Computed values

[LDA] SiGe5N8 (#6): formation energy from the elements = -0.64 eV/atom
[PBE] Ga5AlSb6 (#8): density ρ = 5.090 g/cm^3, mean nearest-neighbor separation = 2.689 Å, unit-cell parameter a = 16.32 Å, b lattice parameter = 4.391 Å, unit cell dimension c = 10.47 Å, β (conventional cell) = 105.9 °
[PBEsol] FeB2 (iron diboride) (#62): minimum optical phonon frequency ω_min at the Γ point (imaginary modes negative) = 252.0 cm-1
[rVV10] Ge2InGaTe5 (#156): atomic volume = 29.7 Å^3/atom
[r²SCAN] MoB-type tungsten monoboride, under uniaxial strain of -1% in the [110] direction: energy difference ΔE with respect to the unstrained lattice = 2.050 meV per atom, longitudinal stress in uniaxial tension (+) or compression (−) = -6.101 GPa
[GFN1-xTB (tight binding)] GeSi6 (R3m), -1% biaxial strain in the (0001) plane: atomic volume = 22.0 Å^3/atom
[PET-OMAD-S (machine-learned potential)] Hf2TiMoN4 (#99), under 3 GPa pressure: atomic volume = 10.5 Å^3/atom
[PBEsol] LiInTe2 (lithium indium telluride) (#156), biaxial ε∥ = +0.75%, (0001) plane: ε⊥ (normal to the (0001) plane) = -0.552 %
[optB88-vdW] HfTiS4 (#164): CBM effective mass = 0.78 mₑ
[PBEsol] TaAs (tantalum arsenide) (#109), biaxial ε∥ = -3%, (110) plane (remark: without LO-TO splitting): highest Γ-point phonon frequency = 297 cm-1; vs observed: unstrained TaAs (non-centrosymmetric body-centred tetragonal, I41md): highest zone-centre phonon 260.9 cm⁻¹ (single crystal, 300 K, polarized Raman scattering)
[PET-MAD-S 1.6 (machine-learned potential)] Cs4SeS4 (#215), +4.5% biaxial strain parallel to (111), zero out-of-plane strain: energy difference ΔE with respect to the unstrained lattice = 13.61 meV per atom, average of the two in-plane principal stresses (tension taken as positive) = 1.121 GPa
[PBE] Bi4SeTe5, two-dimensional crystal, uniaxial strain of -1% parallel to the shortest primitive vector: unit-cell parameter a = 4.335 Å, b lattice parameter = 7.606 Å, mean nearest-neighbor separation = 3.050 Å, thickness d from the bottommost to the topmost atom = 7.668 Å, smallest first-neighbour distance of selenium = 2.876 Å, longest center-to-vertex distance in the Se coordination polyhedron = 2.907 Å
[MS2] Re6PbGeC2 (P4/mmm) (remark: doubtful: it includes the strain energy of another functional's geometry): formation energy from the elements = 0.72 eV/atom
[PBEsol] LiAlO2 (P41212), -0.5% biaxial strain in the (001) plane: CBM effective mass = 0.48 mₑ
[PBEsol] Ta3NbV2N6 (P321), +1.6% biaxial strain in the (0001) plane: atomic volume = 10.8 Å^3/atom
[PBEsol] Be2SeSO2 (#160): formation energy from the elements = -0.68 eV/atom